Calculations on MgSO4 (I-4) (+1% uniaxial strain along [001]) with DFT-HSE06 yield a mean transverse normal strain of -0.103 %.
With PET-OMat-S (machine-learned potential), we obtain for InB$_{3}$P$_{2}$Sb$_{2}$ (P3m1) a second-order elastic constant C$_{44}$ of 54.34 GPa, a Poisson's ratio from the Hill-averaged bulk and shear moduli of 0.225, an empirical-model Hv of 9.035 GPa, a longitudinal wave velocity of the polycrystalline aggregate of 5.741 km/s, a shear sound speed (polycrystalline) of 3.418 km/s and a Debye temperature from elastic constants of 427.1 K.
Calculations on CsScSeTe (R3m) with PBEsol on HSE06 bands with spin–orbit coupling yield an orientation-averaged electron mobility at 300 K of 37.02 cm2/V·s, an electron mobility in the ab plane at 300 K of 40.67 cm2/V·s, a c-axis electron mobility at 300 K of 29.71 cm2/V·s, a hole mobility μ$_{h}$ at 300 K (averaged over directions) of 49.65 cm2/V·s, a 300 K ab-plane hole mobility μ$_{h}$ of 70.14 cm2/V·s and a c-axis μ$_{p}$ at 300 K of 8.692 cm2/V·s.
With DFT-PBEsol, we obtain for CsPbSb (R3m) a lowest q = 0 optical phonon frequency ν$_{opt}$ (minus sign if imaginary) of 49.47 cm^-1, a mean κ$_{lat}$ (T = 300 K) of 0.998 W/(m K), a κ$_{ph}$(300 K) perpendicular to the c axis of 0.946 W/(m K), a lattice thermal conductivity in the c direction at 300 K of 1.102 W/(m K) and a lattice thermal conductivity (κ$_{xx}$ + κ$_{yy}$ + κ$_{zz}$)/3 at 300 K with one isotope per element of 0.999 W/(m K).
With DFT (LDA), we obtain for Ta5Mo (C2/m) (on the lattice of V5Mo) a mean density of states in a window of roughly ±0.2 eV centred on E$_{F}$ of 0.831 states/eV per atom.
With LC-ωPBE, we obtain for ZnSe (R3m) a cell volume per atom of 22.0 Å^3/atom. Experimentally, ZnSe (F-43m) has a volume of 22.55 Å³/atom (diffraction).
With MVS, we obtain for NaAcTe2 (P63/mmc) an average electron effective mass of 0.49 m0.
With DFT-r2SCAN, we obtain for Si$_{3}$GeO$_{8}$ (R-3) a calculated density of 5.173 g/cm³, a nearest-neighbor distance averaged over all atoms of 1.806 Å, an a-axis length of 6.447 Å, a unit cell dimension c of 7.620 Å and an average of the 6 shortest interatomic distances from the Si site of 1.813 Å.
Calculations on delafossite copper(I) gallium oxide with DFT-r2SCAN yield an a-axis length of 2.974 Å, a unit cell dimension c of 17.19 Å, a calculated density of 6.251 g/cm³, a nearest-neighbor distance averaged over all atoms of 1.890 Å and a minimum nearest-neighbour distance for Cu of 1.856 Å. Experiment gives it a = 2.977, c = 17.171 Å (delafossite) and a density of 6.034 g/cm³ (X-ray).
With PET-OMAD-S+D3(BJ) (machine-learned potential), we obtain for KAlS$_{2}$ (I-42d) a lowest q = 0 optical phonon frequency ν$_{opt}$ (minus sign if imaginary) of 77.46 cm^-1.
With revTPSS, we obtain for MgHf$_{2}$Sn (P4/mmm) a heat of formation of -0.22 eV per atom.
Calculations on NiSnF$_{6}$ (R-3) (-1% uniaxial strain along [0001]) with DFT-HSE06 yield a largest atomic spin magnetic moment of 1.818 Bohr magnetons, an energy difference ΔE with respect to the unstrained lattice of 0.248 meV/atom and a uniaxial tensile stress (negative in compression) of -0.564 GPa.